Within PBEsol+D3, the magnesium zinc selenide MgZn₂Se₃ (space group P3m1) is found to have a volume per atom of 22.9 Å3/atom.
Within r2SCAN, Sn₄GeSiO₈ (space group P3m1) is found to have a volume per atom of 16.2 Å3/atom.
Within CHGNet 0.3.0 (machine-learned potential), NiAs-type MoN (space group P6₃/mmc) (-1.5% biaxial strain in the (11-20) plane) is found to have a volume per atom of 10.1 Å3/atom. When unstrained MoN (P63mc) is measured, the volume is 10.01 Å³/atom (diffraction).
Within PBEsol, the potassium zinc lutetium hydride KZnLuH₆ (space group P3m1) is found to have a volume per atom of 9.9 Å3/atom.
the chromium molybdenum nitride CrMoN₂ (space group Pmm2) (-1% biaxial strain in the (001) plane) was studied in PBEsol, where its volume per atom equals 8.8 Å3/atom.
Within PBEsol, Sn₄S₅Te₃ (space group Cm) is found to have a volume per atom of 26.1 Å3/atom.
Within r2SCAN, the tungsten molybdenum silicide WMo₂Si₆ (space group C222) is found to have a volume per atom of 13.3 Å3/atom.
Within PBEsol, Ga₂Al₂N₃As (space group Pm) is found to have a volume per atom of 13.4 Å3/atom.
NiAs-type NiBi (space group P63/mmc) (+2% uniaxial strain along [0001]) was studied in optB88-vdW, where its volume per atom equals 20.0 Å3/atom.
intermetallic CoCu (space group P-6m2) (+2% uniaxial strain along [11-20]) was studied in MEAM (force field), where its volume per atom equals 11.7 Å3/atom.
Within SevenNet-0 (machine-learned potential), GeSi₄ (space group R3m) (+1% uniaxial strain along [0001]) is found to have a volume per atom of 21.1 Å3/atom.
Within PBEsol, the strontium tin oxide SrSnO₃ (space group R-3) (-2% uniaxial strain along [0001]) is found to have a volume per atom of 14.5 Å3/atom. When unstrained SrSnO3 (Pnma) is measured, the volume is 13.13 Å³/atom (diffraction).
Within PBEsol, intermetallic Co₂Ag (space group P4/mmm) is found to have a volume per atom of 16.0 Å3/atom.
BeSiN₂ (space group P-6m2) was studied in PET-MAD-S 1.6 (machine-learned potential), where its volume per atom equals 9.6 Å3/atom. When BeSiN2 (Pna21) is measured, the volume is 8.36 Å³/atom (diffraction).
the tantalum niobium nitride TaNbN₂ (space group P-6) was studied in PBEsol, where its volume per atom equals 11.2 Å3/atom.
SnO (space group P63mc) was studied in rVV10, where its volume per atom equals 20.7 Å3/atom. In experiments on SnO (P4/nmm), the volume is 18.13 Å³/atom (296 K, diffraction).